Computed values

* InAlPAs [P-4m2]: HSE06 computed smallest direct gap 1.601 eV
* barium stannate (BaSnO3) [Pm-3m], 8 GPa: PBEsol (remark: doubtful) lowest optical phonon at the zone centre (negative if imaginary) 142.4 cm⁻¹
* ordered Cd0.625Zn0.375S [Cm]: PBE volume 23.7 Å³ per atom
* ordered In0.5Ga0.5N [P3m1], -4.5% axial strain along [1-100] at fixed cross-section: HSE06@PBE computed band gap 1.15 eV [measured: In0.5Ga0.5N (alloy, wurtzite, P63mc): band gap = 1.75 eV (film, 295 K, optical absorption)]
* GeSi7 [Pm], +2.4% uniaxial strain along [001]: PBEsol energy relative to the unstrained cell 5.777 meV/atom, uniaxial stress, positive in tension 3.791 GPa
* scandium aluminate (ScAlO3) [R3], biaxial ε_∥ = -1.5%, (0001) plane: rigid-ion Morse (force field) volume 9.9 Å³ per atom [measured: unstrained ScAlO3 (Pnma): volume = 9.30 Å³/atom (diffraction)]
* GeSn2C2 [R3m]: MS2 (remark: doubtful: it includes the strain energy of another functional's geometry) energy of formation 0.56 eV per atom
* Mo2SSe2Te [P3m1], +0.5% biaxial strain in the (0001) plane: PBE+D3(BJ) strain normal to the (0001) plane -0.182 %
* HfNbTi2O8 [Cmm2]: PBEsol net moment 0.07 μB per atom
* ordered W0.5Mo0.5Se1.5Te0.5 [P3m1], +2% equibiaxial strain in (0001), other strain components zero: PBE (remark: doubtful: the gap is so narrow that the bands may be crossed or inverted) computed smallest direct gap 0.539 eV
* YAuCu4 [F-43m], biaxial ε_∥ = +4.5%, (001) plane: PBE computed band gap 0.00 eV
* ordered RuGe0.25Si0.75 [R3], biaxial ε_∥ = -1.5%, (0001) plane: r2SCAN strain normal to the (0001) plane 0.972 %
* TlGa2Sb3 [I-4m2]: PBE energy of formation -0.04 eV per atom
* ordered CdS0.5Se0.5 [P3m1], uniaxial [0001] strain of +1.5%: LDA (remark: without LO-TO splitting) top optical phonon 271 cm⁻¹
* Nb2Se3 [P21/m], -1.5% biaxial strain in the (001) plane: GFN1-xTB (tight binding) density of states within about 0.2 eV of the Fermi level 0.890 states/eV per atom, energy relative to the unstrained cell 1.643 meV/atom, mean in-plane stress, positive in tension -1.356 GPa
* ordered Sn0.5Ge0.5Sb2Te4 [C2/m], biaxial ε_∥ = -1.6%, (100) plane: MACE-MPA-0 (machine-learned potential) energy relative to the unstrained cell 2.049 meV/atom, mean in-plane stress, positive in tension -0.657 GPa
* IrCuAl [Pmmm]: PBEsol computed band gap 0.00 eV
* ordered InP0.375As0.625 [Pm], Pm site ordering, fraction of unlike pairs = 50%: r2SCAN computed smallest direct gap 0.392 eV
* MgZn6O7 [R3m], biaxial ε_∥ = +2%, (0001) plane: PBEsol computed smallest direct gap 0.760 eV
* PbGeF8 [C2/m], keeping the SnGeF8 lattice: PBE+D3 computed band gap 1.83 eV
* PbSnSTe [Pmm2], -0.5% biaxial strain in the (001) plane: PBE volume 32.0 Å³ per atom
* NiAu [C2/m], -3% biaxial strain in the (100) plane: PBEsol volume 13.3 Å³ per atom
* HfTaNb2C4 [Cmmm], 1.5 GPa: r2SCAN density of states within about 0.2 eV of the Fermi level 0.310 states/eV per atom
* Li2ZrSO6 [R3]: HSE06@PBE computed smallest direct gap 5.196 eV
* Ga2AlNAs2 [P3m1]: PBEsol+D3(BJ) density of states within about 0.2 eV of the Fermi level 0.106 states/eV per atom
* LaMnAu2 [P4/mmm]: LDA (VWN) net moment 1.02 μB per atom
* SiO2 [C2/c], +1.5% uniaxial strain along [001]: BKS (force field) (remark: doubtful: it relaxed to a cell whose proportions differ from the given one's by over 8%) volume 13.4 Å³ per atom [measured: unstrained SiO2 (C2/c): volume = 17.22 Å³/atom (diffraction)]
* ordered Cd0.5Hg0.5Te [P3m1], biaxial ε_∥ = +1%, (0001) plane: PET-MAD-S 1.6+D3(BJ) (machine-learned potential) (remark: without LO-TO splitting) top optical phonon 145 cm⁻¹
* ordered MgSn0.5Ge0.5O2 [Cm]: LDA energy of formation -1.91 eV per atom
* Hf2Nb3N5 [R-3m]: PBE density of states within about 0.2 eV of the Fermi level 0.405 states/eV per atom
* InBNP [P3m1], biaxial ε_∥ = -0.8%, (0001) plane: PBEsol strain normal to the (0001) plane 0.243 %
* cinnabar (HgS) [P3221], -3% biaxial strain in the (0001) plane: revPBE+D3(BJ) mean electron mass 0.66 electron masses [measured: unstrained HgS (sphalerite, F-43m): electron mass = 0.045 m_e]